Simulation summary

Within DFT (PBEsol), MnRh2Sb (I4/mmm) is found to have an enthalpy of formation of -0.3 eV atom⁻¹.

Within PET-OMat-S (machine-learned potential), tetragonal Y2OsPt3Si4 (yttrium osmium platinum silicide) (P-4m2, #115) (-2.4% biaxial strain in the (001) plane) is found to have an energy relative to the unstrained structure of 13.30 meV atom⁻¹ and an average in-plane stress (tensile positive) of -5.361 GPa.

CuFeBi (P4/nmm) (-0.8% uniaxial strain along [001]) was studied in DFT (PBEsol), where its volume per atom equals 17 Å^3/atom.

Within r2SCAN meta-GGA, monoclinic Hf2Ti2C3 (hafnium titanium carbide) (C2/m, #12) is found to have a density of states within about 0.2 eV of the Fermi energy of 0.350 states/eV per atom.

Within HSE06 hybrid DFT, trigonal FrKNaSb (francium potassium sodium antimonide) (P-3m1, #164) is found to have a K_0 of 9 GPa.

tetragonal LiAuAl2Se4 (lithium gold aluminum selenide) (I-42m, #121) was studied in BLYP, where its Hill shear modulus equals 19.18 GPa, its isotropic Young's modulus in the Voigt–Reuss–Hill (VRH) scheme equals 50.04 GPa, its elastic modulus C11 equals 59.91 GPa, its elastic modulus C12 equals 38.82 GPa and its elastic modulus C13 equals 31.97 GPa.

monoclinic BaAs2O6 (C2/c, #15) (+0.75% uniaxial strain along [001]) was studied in SevenNet-0+D3(BJ) (machine-learned potential), where its energy relative to the unstrained structure equals 0.278 meV atom⁻¹ and its stress along the uniaxial loading direction (positive for tension) equals 0.836 GPa.

Within HSE06 hybrid DFT, Ca4Zr3O10 (I4/mmm) is found to have a volume per atom of 14 Å^3/atom.

orthorhombic Ag2CdSnS4 (silver cadmium tin sulfide) (Ama2, #40) was studied in SevenNet-l3i5 (machine-learned potential), where its volume per atom equals 25 Å^3/atom.

Within GFN1-xTB (tight binding), rhombohedral Al3Ga4NP6 (R3m, #160) is found to have a volume per atom of 21 Å^3/atom.

Within HSE06 hybrid DFT, NaBe4P3 (R-3m) is found to have a calculated minimum direct energy gap of 2.817 eV.

orthorhombic Cr2OSeBr2 (Pmmn, #59) (at 1 GPa) was studied in HSE06 hybrid DFT, where its max. atomic spin moment m_s equals 2.918 μB.

Within r2SCAN+rVV10, monoclinic K2NiPbO4 (potassium nickel lead oxide) (P2/m, #10) (no spin) is found to have an energy with respect to the ferromagnetically initialized state of 1500 meV per Ni atom.

Within DFT (PBEsol), tetragonal Zr-Ti-V-Ag compound Zr6TiV3Ag2 (I4mm, #107) (remark: doubtful) is found to have a lattice parameter along the a axis of 4.568 Å, a unit cell dimension c of 21.36 Å, a crystal density of 7.179 g/cm³ and an average nearest-neighbour interatomic distance of 2.860 Å.

cubic K3SeO4F (P-43m, #215) was studied in r2SCAN meta-GGA, where its calculated band-gap energy equals 4.9 eV.

Within r2SCAN meta-GGA, cubic perovskite PbCsF3 is found to have a hole effective mass m_h* harmonically averaged over directions of 0.358 m₀.

Ta2Co5NiAl4 (I4/mmm) was studied in WC, where its density of states within about 0.4 eV of the Fermi energy equals 0.595 states/eV per atom.

triclinic SnGa2Si3O11 (P1, #1) was studied in r2SCAN+D3(BJ), where its m_e* equals 0.59 m₀.

Within SevenNet-l3i5 (machine-learned potential), tetragonal Cu-Ni-In compound CuNi2In (I-4m2, #119) is found to have an enthalpy of formation of 0.0 eV atom⁻¹.

Within BEEF-vdW, tetragonal Sr3V2Se7 (strontium vanadium selenide) (I4/mmm, #139) (at 4.5 GPa) is found to have a density of states within about 0.4 eV of the Fermi energy of 0.599 states/eV per atom, a spin polarisation near the Fermi level of 68.67 % and a max. atomic spin moment m_s of 1.190 μB.

Within HSE06 hybrid DFT, Pt2FeNi2Si2 (C2/m) (spins parallel) (remark: doubtful: the cells may be in different spin or electronic states, so their differences needn't come from the stated change) is found to have a max. atomic spin moment m_s of 3.015 μB.

Within r2SCAN+D3(BJ), SiP (R-3m) is found to have a Hill shear modulus of 34.64 GPa, an isotropic Young's modulus in the Voigt–Reuss–Hill (VRH) scheme of 82.60 GPa, an elastic modulus C11 of 186.8 GPa, an elastic modulus C12 of 35.48 GPa and an elastic modulus C13 of 8.97 GPa.

trigonal Mo3S2Te4 (P3m1, #156) (at 4.5 GPa) was studied in optPBE-vdW, where its volume per atom equals 22 Å^3/atom.

Within PET-OMat-S (machine-learned potential), rhombohedral Cd2Li2PSb (R3m, #160) is found to have an enthalpy of formation of -0.4 eV atom⁻¹.

Within PET-OMat-S (machine-learned potential), trigonal InGa2Al3N6 (indium gallium aluminum nitride) (P3m1, #156) is found to have a K_0 of 169 GPa.

trigonal Ir2CoPdSi2 (iridium cobalt palladium silicide) (P3m1, #156) (on the lattice of Ir2CoNiSi2) was studied in HISS, where its density of states within about 0.4 eV of the Fermi energy equals 0.274 states/eV per atom, its spin polarisation near the Fermi level equals -3.31 % and its max. atomic spin moment m_s equals 2.100 μB.

monoclinic Se (C2/c, #15) (at 4 GPa) was studied in TASK, where its calculated minimum direct energy gap equals 0.855 eV. In the lab, Se (P3221) at ambient pressure shows a smallest direct gap of 1.95 eV (at an unstated temperature).

Within r2SCAN meta-GGA, monoclinic Ga6N2P3Sb (Pm, #6) is found to have a crystal density of 5.068 g/cm³, an average nearest-neighbour interatomic distance of 2.163 Å, a lattice parameter along the a axis of 5.222 Å, a lattice constant b of 3.667 Å, a unit cell dimension c of 11.31 Å and a conventional-cell β of 90.27 deg.

monoclinic AgSe2O5 (C2/c, #15) was studied in SevenNet-l3i5+D3(BJ) (machine-learned potential), where its enthalpy of formation equals -0.6 eV atom⁻¹.

Within r2SCAN meta-GGA, rhombohedral HfZrV2N4 (hafnium zirconium vanadium nitride) (R3m, #160) is found to have a density of states within about 0.2 eV of the Fermi energy of 0.570 states/eV per atom.

rhombohedral ScWN3 (scandium tungsten nitride) (R3c, #161) was studied in vdW-DF3-opt1, where its wavenumber of the lowest-lying optical phonon at the Brillouin zone centre (negative if imaginary) equals 164.8 cm^-1.

monoclinic LiH3O2 (C2/m, #12) (+1.5% biaxial strain in the (001) plane, other dimensions held) was studied in rev-vdW-DF2, where its m_e* equals 0.56 m₀.